crystal; space group; case; functional; remark; result; experiment
In6NP5; C222; -; SevenNet-0 (machine-learned potential); -; elastic Debye temperature θ_D 249.7 K; -
Hf2TiGeO8; P2; -; PET-OMat-S (machine-learned potential); -; V/N 12.7 A^3/atom; -
cubic BaTiO3; Pm-3m; under uniaxial strain of +3% in the [001] direction; WC; -; theoretical E_g (direct) 1.832 eV; unstrained BaTiO3 (Pm-3m): band gap = 3.41 eV (thermal gap from high-temperature equilibrium conductivity (above 600 C), conductivity minimum vs PO2)
CdBeF4; Cmmm; -; PBE+U; -; V/N 11.7 A^3/atom; -
ordered Hf0.5Ti0.5O2; Cm; +3% equibiaxial strain in (010), other strain components zero; DFT (PBE); doubtful; average electron effective mass 4.65 m_e; -
Ga5InP6; P3m1; -; GFN1-xTB (tight binding); -; "single-crystal elastic constant C44 32.35 GPa; ν_VRH 0.288; H_V (empirical estimate) 5.295 GPa; longitudinal sound velocity v_l (polycrystalline) 5.479 km s⁻¹; transverse sound velocity v_t of the polycrystalline aggregate 2.990 km s⁻¹; elastic Debye temperature θ_D 349.6 K"; -
InAlPAs; Pmm2; biaxial ε_∥ = +0.75%, (001) plane; HSE06@PBE; -; theoretical energy band gap 1.80 eV; -
Au2SnTe3; Imm2; -; DFT (PBE); -; average DOS within approximately ±0.2 eV of the Fermi level 0.241 states/eV per atom; -
CsSn4As3; P4/mmm; -; r2SCAN meta-GGA; -; average DOS within approximately ±0.2 eV of the Fermi level 0.285 states/eV per atom; -
Ag; Im-3m; -; r2SCAN meta-GGA; -; avg. Fermi velocity v_F 14.41 10⁵ m/s; -
beta-MoSi2; P6222; -; DFT (PBEsol); -; V/N 13.3 A^3/atom; MoSi2 (I4/mmm): volume = 13.42 Å³/atom (diffraction)
LiAlCl4; -; 2D sheet, at the lattice parameters of LiGaCl4; DFT (PBE); -; EA 3.20 eV; -